Computed values

With PET-OMAD-S (machine-learned potential), we obtain for orthorhombic ordered W2Si0.5Ge2.5 (Imm2) a volume of 19.9 Å³/atom.
Experiment gives Mg2Sn (Fm-3m) a volume of 25.80 Å³/atom (diffraction). With LDA, we obtain for cubic magnesium stannide a volume of 25.0 Å³/atom.
Calculations on orthorhombic InAl2N3 (Cmc21) with PET-OMat-S (machine-learned potential) yield a volume of 12.1 Å³/atom.
With PBE, we obtain for orthorhombic CsGaOS (Pmm2) a volume of 24.0 Å³/atom.
Calculations on GaAl4As5 (Imm2) (+0.5% uniaxial strain along [001]) with LDA yield a volume of 22.5 Å³/atom.
Experiment gives unstrained MnS (Fm-3m) a volume of 17.82 Å³/atom (diffraction). With PBE, we obtain for alpha-manganese(II) sulfide (Fm-3m) ((001) plane strained biaxially by +2.4%) (remark: not the ground state) a volume of 17.2 Å³/atom.
With PBE, we obtain for rhombohedral boron subphosphide (B6P) (R-3m) (P = 3 GPa) a volume of 8.6 Å³/atom.
Calculations on orthorhombic Ga2AlN3 (Imm2) with SevenNet-l3i5 (machine-learned potential) yield a volume of 11.4 Å³/atom.
Calculations on orthorhombic La2Sc2FeRh (Pnma) with PBE yield a volume of 23.3 Å³/atom.
With PET-OMAD-S (machine-learned potential), we obtain for TaSbSe5 (I4mm) a volume of 44.6 Å³/atom.
With AM05, we obtain for Heusler LiPd2Si a volume of 12.6 Å³/atom.
Calculations on rhombohedral Sc2LaAlO6 (R3) with SevenNet-0 (machine-learned potential) yield a volume of 12.3 Å³/atom.
With PBE, we obtain for tetragonal ordered W0.75Mo0.25Ge0.25Si1.75 (I4mm) ((110) plane strained biaxially by +3%) a volume of 14.5 Å³/atom.
Measurements on Nb (Im-3m) find a volume of 17.98 Å³/atom (diffraction). With r2SCAN, we obtain for Nb (Im-3m) a volume of 18.3 Å³/atom.
As measured, MoN (P63mc) has a volume of 10.01 Å³/atom (diffraction). With PBE+D3(BJ), we obtain for δ-MoN (P63mc) a volume of 9.9 Å³/atom.
Calculations on PbSc2ZrO6 (R32) (at 12 GPa) with PBEsol yield a volume of 11.8 Å³/atom.